r2SCAN meta-GGA predicts that SnGe<sub>2</sub>Si<sub>3</sub>N<sub>8</sub> in No. 6 (-1.2% (010) biaxial strain) has a strain energy per atom of 4.339 meV/atom and a direction-averaged in-plane stress σ<sub>ip</sub> (positive for tension) of -4.900 GPa.

MACE-MPA-0 (machine-learned potential) gives ZrNbO4 in P-4m2 (remark: without LO-TO splitting) a top zone-centre optical mode of 566 cm-1.

GGA-PBE gives Lu2Fe21B6 in Fm-3m a net magnetization of 1.45 μB/atom.

SevenNet-0 (machine-learned potential) gives Zr<sub>3</sub>NbC<sub>4</sub> in No. 166 (-1% (0001) biaxial strain) a volume of 12.6 Å3/atom.

DFT-LDA predicts that PbZnTe2 in P-6m2 (remark: doubtful: it includes the strain energy of another functional's geometry) has a formation enthalpy of -0.10 eV atom⁻¹.

HSE06 hybrid DFT gives HgZnSe2 in P-3m1 a calculated E<sub>gap</sub> of 1.25 eV.

GGA-PBEsol gives ZrMo<sub>3</sub>N<sub>4</sub> in No. 164 (external pressure of 6 GPa) a volume of 10.1 Å3/atom.

r2SCAN meta-GGA gives RuGa in Pm-3m (on the lattice of RuSi) (remark: without LO-TO splitting) a top zone-centre optical mode of 274 cm-1.

PBE+U predicts that ordered Hf<sub>0.25</sub>Ti<sub>0.75</sub>O<sub>2</sub> in No. 65 has a directionally averaged hole effective mass (harmonic mean) of 2.266 m_e.

r2SCAN meta-GGA gives defect chalcopyrite mercury indium selenide (+1.5% (001) biaxial strain) a volume of 29.8 Å3/atom. In experiments on unstrained HgIn2Se4 (I-4), the volume is 28.00 Å³/atom (diffraction).

r2SCAN+rVV10 gives MoReS<sub>4</sub> in No. 187 a N(E) within ~0.2 eV of E<sub>F</sub> of 0.606 states/eV per atom.

GGA-PBE gives L10 MnGa in No. 123 (+1% (001) biaxial strain) a volume of 13.5 Å3/atom.

PBE0@PBE predicts that ordered RbCl<sub>0.8</sub>I<sub>0.2</sub> in No. 123 (in the unit cell of Cs<sub>5</sub>Cl<sub>4</sub>I) has a calculated lowest direct band-gap energy E<sub>dir</sub> of 5.158 eV.

GGA-PBE predicts that WMoO4 in P21/c (on the lattice of WVO4) has a net magnetization of 0.05 μB/atom.

PBE0 predicts that Sc<sub>2</sub>TaBiO<sub>8</sub> in No. 82 has a calculated lowest direct band-gap energy E<sub>dir</sub> of 3.906 eV.

GGA-PBE predicts that CoNiSi<sub>4</sub> in No. 123 (+1.5% (001) biaxial strain) has a N(E) within ~0.2 eV of E<sub>F</sub> of 0.178 states/eV per atom.

DFT-LDA gives NbWMo2S8 in Pmm2 (+3% shear strain between [100] and [001]) a N(E) within ~0.4 eV of E<sub>F</sub> of 0.294 states/eV per atom.

MACE-MPA-0 (machine-learned potential) gives VMn2Si in Fm-3m an aggregate compressional wave velocity V<sub>P</sub> of 7.368 km/s, a transverse sound velocity v<sub>t</sub> of the polycrystalline aggregate of 3.915 km/s and a Θ<sub>D</sub> (elastic) of 577.4 K.

GGA-PBEsol gives famatinite-type Ga<sub>0.75</sub>Al<sub>0.25</sub>As (uniaxial strain ∥ [100]: +3%) (remark: without LO-TO splitting) a top zone-centre optical mode of 347 cm-1.

GGA-PBE gives MgZn<sub>2</sub>SeTe<sub>2</sub> in No. 156 a bulk elastic modulus of 42 GPa.

GGA-PBE gives CuMnSe<sub>2</sub> in No. 156 a net magnetization of 1.05 μB/atom.

GGA-PBEsol predicts that VSn<sub>4</sub>S<sub>9</sub>Se in No. 156 (-2.4% (0001) biaxial strain) has a net magnetization of 0.07 μB/atom.

GGA-PBE gives SrCa3Hg2Sn2 in P-4m2 a volume of 29.6 Å3/atom.

PET-MAD-S 1.6 (machine-learned potential) predicts that In<sub>2</sub>AlGaO<sub>6</sub> in No. 146 (-3% equibiaxial strain in (0001), other strain components zero) has a strain energy per atom of 33.59 meV/atom and a direction-averaged in-plane stress σ<sub>ip</sub> (positive for tension) of -18.20 GPa.

GGA-PBEsol gives HfNb<sub>3</sub>N<sub>4</sub> in No. 25 (-1.5% (010) biaxial strain) a N(E) within ~0.2 eV of E<sub>F</sub> of 0.360 states/eV per atom, a strain energy per atom of 11.04 meV/atom and a direction-averaged in-plane stress σ<sub>ip</sub> (positive for tension) of -11.09 GPa.

GGA-PBE gives Mg<sub>3</sub>ZnS<sub>2</sub>Se<sub>2</sub> in No. 139 (uniaxial strain ∥ [100]: +0.75%) (remark: doubtful: the gap is so narrow that the bands may be inverted) a m<sub>e</sub>* of 0.25 m_e.

revPBE predicts that InScAl2N4 in P3m1 has a directionally averaged hole effective mass (harmonic mean) of 0.741 m_e.

GGA-PBE gives W3ReS8 (tungsten rhenium sulfide) in Pmm2, orthorhombic (remark: doubtful: it includes the strain energy of another functional's geometry) a formation enthalpy of -0.65 eV atom⁻¹.

DFT-LDA gives InGaSe2 in I4/mcm (+1.6% uniaxial strain along [100]) a calculated E<sub>gap</sub> of 0.00 eV.

MACE-MPA-0 (machine-learned potential) predicts that ordered Ba<sub>0.5</sub>Sr<sub>0.5</sub>O<sub>2</sub> in No. 97 has a bulk elastic modulus of 84 GPa.

GGA-PBEsol predicts that sigma-Ta<sub>2</sub>Al in No. 136 (external pressure of 10 GPa) has a calculated E<sub>gap</sub> of 0.00 eV. Experiment gives Ta2Al (P42/mnm) at ambient pressure a band gap of 0 eV (metallic, no gap).

r2SCAN meta-GGA gives NbRu<sub>2</sub>IrO<sub>8</sub> in No. 44 (external pressure of 2.5 GPa) a calculated E<sub>gap</sub> of 0.00 eV.